Pr3Si2S8I (space group C2/c, #15), temp. 300 K / r2SCAN meta-GGA / lattice thermal conductivity: 1.1 W/(m K) / isotopically pure lattice thermal conductivity: 1.1 W/(m K) / lattice thermal conductivity in 100 nm grains: 0.85 W/(m K) / lattice thermal diffusivity: 0.71 mm²/s / isochoric heat capacity: 1.49 MJ/(m³ K) / heat capacity weighted anharmonic linewidth percent of frequency: 2.4
tetragonal YOF (space group P4/nmm, #129), temp. 300 K / r2SCAN meta-GGA / lattice thermal conductivity: 5.8 W/(m K) / isotopically pure lattice thermal conductivity: 5.8 W/(m K) / lattice thermal conductivity in 100 nm grains: 5.0 W/(m K) / lattice thermal diffusivity: 2.3 mm²/s / isochoric heat capacity: 2.57 MJ/(m³ K) / heat capacity weighted anharmonic linewidth percent of frequency: 4.9
Nd3TaO7 (space group C2221, #20), temp. 600 K / r2SCAN meta-GGA / lattice thermal conductivity (a): 1.4 W/(m K) / lattice thermal conductivity (b): 1.6 W/(m K) / lattice thermal conductivity (c): 2.5 W/(m K)
CaAl2S4 (space group Cccm, #66), temp. 300 K / r2SCAN meta-GGA / lattice thermal conductivity: 3.4 W/(m K) / isotopically pure lattice thermal conductivity: 3.4 W/(m K) / lattice thermal conductivity in 100 nm grains: 2.7 W/(m K) / lattice thermal diffusivity: 2.1 mm²/s / isochoric heat capacity: 1.62 MJ/(m³ K) / heat capacity weighted anharmonic linewidth percent of frequency: 1.7
hexagonal YPO4 (space group P6222, #180), temp. 300 K / r2SCAN meta-GGA / lattice thermal conductivity: 3.7 W/(m K) / isotopically pure lattice thermal conductivity: 3.7 W/(m K) / lattice thermal conductivity in 100 nm grains: 3.0 W/(m K) / lattice thermal diffusivity: 1.9 mm²/s / isochoric heat capacity: 1.95 MJ/(m³ K) / heat capacity weighted anharmonic linewidth percent of frequency: 2.0 [experiment: YPO4 (I41/amd): thermal conductivity 12.02 W/(m K) (polycrystal, 98% dense, 293 K, from thermal diffusivity and specific heat)]
RbPd2O3 (space group R-3m), at 600 K / r2SCAN meta-GGA / lattice thermal conductivity: 3.2 W/(m K) / isotopically pure lattice thermal conductivity: 3.3 W/(m K) / lattice thermal conductivity in 100 nm grains: 2.8 W/(m K) / lattice thermal diffusivity: 1.5 mm²/s / isochoric heat capacity: 2.22 MJ/(m³ K) / heat capacity weighted anharmonic linewidth percent of frequency: 2.4
CsBa2SnS4Cl (space group I4/mcm), at 600 K / r2SCAN+rVV10 / lattice thermal conductivity: 0.65 W/(m K) / isotopically pure lattice thermal conductivity: 0.66 W/(m K) / lattice thermal conductivity in 100 nm grains: 0.58 W/(m K) / lattice thermal diffusivity: 0.48 mm²/s / isochoric heat capacity: 1.36 MJ/(m³ K) / heat capacity weighted anharmonic linewidth percent of frequency: 7.5
HgGa4As4S (space group R3m, #160), temp. 600 K / r2SCAN meta-GGA / lattice thermal conductivity: 2.7 W/(m K) / isotopically pure lattice thermal conductivity: 2.7 W/(m K) / lattice thermal conductivity in 100 nm grains: 2.3 W/(m K) / lattice thermal diffusivity: 1.5 mm²/s / isochoric heat capacity: 1.75 MJ/(m³ K) / heat capacity weighted anharmonic linewidth percent of frequency: 3.7
Y2ScAlO6 (space group P21/c), at 600 K / r2SCAN meta-GGA / lattice thermal conductivity (a): 3.6 W/(m K) / lattice thermal conductivity (b): 3.3 W/(m K) / lattice thermal conductivity (c): 3.6 W/(m K)
BiSnSbO6 (space group P-31c, #163), temp. 300 K / r2SCAN meta-GGA / lattice thermal conductivity (a): 6.2 W/(m K) / lattice thermal conductivity (b): 6.2 W/(m K) / lattice thermal conductivity (c): 5.0 W/(m K)
NiSbAsO6 (space group P-31c, #163), temp. 600 K / r2SCAN+U / lattice thermal conductivity: 6.0 W/(m K) / isotopically pure lattice thermal conductivity: 6.0 W/(m K) / lattice thermal conductivity in 100 nm grains: 4.5 W/(m K) / lattice thermal diffusivity: 1.7 mm²/s / isochoric heat capacity: 3.55 MJ/(m³ K) / heat capacity weighted anharmonic linewidth percent of frequency: 2.4
hexagonal tungsten bronze-type AlF3, temp. 600 K / r2SCAN meta-GGA / lattice thermal conductivity: 5.8 W/(m K) / isotopically pure lattice thermal conductivity: 5.8 W/(m K) / lattice thermal conductivity in 100 nm grains: 5.3 W/(m K) / lattice thermal diffusivity: 1.9 mm²/s / isochoric heat capacity: 3.12 MJ/(m³ K) / heat capacity weighted anharmonic linewidth percent of frequency: 2.8
ordered Sr0.5Ca0.5CuF4 (space group I-4, #82), temp. 300 K / r2SCAN meta-GGA / lattice thermal conductivity (a): 2.0 W/(m K) / lattice thermal conductivity (b): 2.0 W/(m K) / lattice thermal conductivity (c): 1.5 W/(m K)
FeSi-type CoSi, temp. 600 K / r2SCAN meta-GGA / lattice thermal conductivity: 7.3 W/(m K) / isotopically pure lattice thermal conductivity: 7.3 W/(m K) / lattice thermal conductivity in 100 nm grains: 5.9 W/(m K) / lattice thermal diffusivity: 1.9 mm²/s / isochoric heat capacity: 3.77 MJ/(m³ K) / heat capacity weighted anharmonic linewidth percent of frequency: 1.6
Sr2Mn3O8 (space group C2/m), at 300 K / r2SCAN+U / lattice thermal conductivity: 12 W/(m K) / isotopically pure lattice thermal conductivity: 12 W/(m K) / lattice thermal conductivity in 100 nm grains: 6.7 W/(m K) / lattice thermal diffusivity: 4.7 mm²/s / isochoric heat capacity: 2.48 MJ/(m³ K) / heat capacity weighted anharmonic linewidth percent of frequency: 1.0
AgPtF6 (space group P-1, #2), temp. 300 K / r2SCAN meta-GGA / lattice thermal conductivity (a): 1.4 W/(m K) / lattice thermal conductivity (b): 2.3 W/(m K) / lattice thermal conductivity (c): 2.2 W/(m K)
Nb4SiTe4 (space group Pbam, #55), temp. 300 K / r2SCAN+rVV10 (remark: metallic, and in good metals electrons carry most of the heat; the lattice part leaves out scattering by electrons, so may be too high) / lattice thermal conductivity (a): 1.3 W/(m K) / lattice thermal conductivity (b): 1.2 W/(m K) / lattice thermal conductivity (c): 20 W/(m K) [experiment: thermal conductivity 1.1 W/(m K) (polycrystal, 295 K, four-contact method)]
Zn2SeS (space group P-4m2), at 600 K / r2SCAN meta-GGA / lattice thermal conductivity (a): 8.6 W/(m K) / lattice thermal conductivity (b): 8.6 W/(m K) / lattice thermal conductivity (c): 7.6 W/(m K)
Y3InS6 (space group Pnnm, #58), temp. 300 K / r2SCAN meta-GGA / lattice thermal conductivity (a): 1.0 W/(m K) / lattice thermal conductivity (b): 1.1 W/(m K) / lattice thermal conductivity (c): 2.6 W/(m K)
CuMnAsS4 (space group Imma), at 300 K / r2SCAN meta-GGA (remark: metallic, and in good metals electrons carry most of the heat; the lattice part leaves out scattering by electrons, so may be too high) / lattice thermal conductivity (a): 3.6 W/(m K) / lattice thermal conductivity (b): 2.9 W/(m K) / lattice thermal conductivity (c): 3.3 W/(m K)
cervantite (SbO2), temp. 600 K / r2SCAN meta-GGA / lattice thermal conductivity (a): 3.6 W/(m K) / lattice thermal conductivity (b): 2.8 W/(m K) / lattice thermal conductivity (c): 2.5 W/(m K)
K2Ge(IO3)6 (space group R-3), at 600 K / r2SCAN meta-GGA / lattice thermal conductivity (a): 1.1 W/(m K) / lattice thermal conductivity (b): 1.1 W/(m K) / lattice thermal conductivity (c): 0.98 W/(m K)
Ag2WS4 (space group P-42m, #111), temp. 300 K / r2SCAN+rVV10 / lattice thermal conductivity: 1.9 W/(m K) / isotopically pure lattice thermal conductivity: 1.9 W/(m K) / lattice thermal conductivity in 100 nm grains: 1.5 W/(m K) / lattice thermal diffusivity: 1.3 mm²/s / isochoric heat capacity: 1.44 MJ/(m³ K) / heat capacity weighted anharmonic linewidth percent of frequency: 5.4
Ba4BiSbO (space group I4mm, #107), temp. 300 K / r2SCAN+rVV10 / lattice thermal conductivity: 1.3 W/(m K) / isotopically pure lattice thermal conductivity: 1.3 W/(m K) / lattice thermal conductivity in 100 nm grains: 1.0 W/(m K) / lattice thermal diffusivity: 1.2 mm²/s / isochoric heat capacity: 1.10 MJ/(m³ K) / heat capacity weighted anharmonic linewidth percent of frequency: 3.1
K4Na2TeO6 (space group P21/c, #14), temp. 300 K / r2SCAN meta-GGA / lattice thermal conductivity (a): 1.4 W/(m K) / lattice thermal conductivity (b): 1.4 W/(m K) / lattice thermal conductivity (c): 1.6 W/(m K)
Ba3SrRu2O9 (space group P-3m1, #164), temp. 300 K / r2SCAN meta-GGA / lattice thermal conductivity: 2.1 W/(m K) / isotopically pure lattice thermal conductivity: 2.1 W/(m K) / lattice thermal conductivity in 100 nm grains: 1.8 W/(m K) / lattice thermal diffusivity: 0.91 mm²/s / isochoric heat capacity: 2.32 MJ/(m³ K) / heat capacity weighted anharmonic linewidth percent of frequency: 3.5
BiTeO4 (space group C2), at 300 K / r2SCAN meta-GGA / lattice thermal conductivity: 1.0 W/(m K) / isotopically pure lattice thermal conductivity: 1.0 W/(m K) / lattice thermal conductivity in 100 nm grains: 0.98 W/(m K) / lattice thermal diffusivity: 0.45 mm²/s / isochoric heat capacity: 2.34 MJ/(m³ K) / heat capacity weighted anharmonic linewidth percent of frequency: 3.5
Cu6GeMoS8 (space group P63mc, #186), temp. 300 K / r2SCAN meta-GGA / lattice thermal conductivity (a): 6.5 W/(m K) / lattice thermal conductivity (b): 6.5 W/(m K) / lattice thermal conductivity (c): 5.6 W/(m K)
K2Zr(IO3)6 (space group R-3, #148), temp. 600 K / r2SCAN meta-GGA / lattice thermal conductivity: 0.92 W/(m K) / isotopically pure lattice thermal conductivity: 0.92 W/(m K) / lattice thermal conductivity in 100 nm grains: 0.88 W/(m K) / lattice thermal diffusivity: 0.39 mm²/s / isochoric heat capacity: 2.38 MJ/(m³ K) / heat capacity weighted anharmonic linewidth percent of frequency: 7.3
Sr4CoSbO8 (space group Cmmm), at 300 K / r2SCAN+U / lattice thermal conductivity (a): 1.9 W/(m K) / lattice thermal conductivity (b): 1.6 W/(m K) / lattice thermal conductivity (c): 1.9 W/(m K)
ordered CaSe0.8S0.2 (space group Immm, #71), temp. 600 K / r2SCAN+rVV10 / lattice thermal conductivity: 5.4 W/(m K) / isotopically pure lattice thermal conductivity: 5.5 W/(m K) / lattice thermal conductivity in 100 nm grains: 3.5 W/(m K) / lattice thermal diffusivity: 3.3 mm²/s / isochoric heat capacity: 1.62 MJ/(m³ K) / heat capacity weighted anharmonic linewidth percent of frequency: 2.2
SmOBr (space group P4/nmm, #129), temp. 300 K / r2SCAN+rVV10 / lattice thermal conductivity (a): 9.1 W/(m K) / lattice thermal conductivity (b): 9.1 W/(m K) / lattice thermal conductivity (c): 1.4 W/(m K)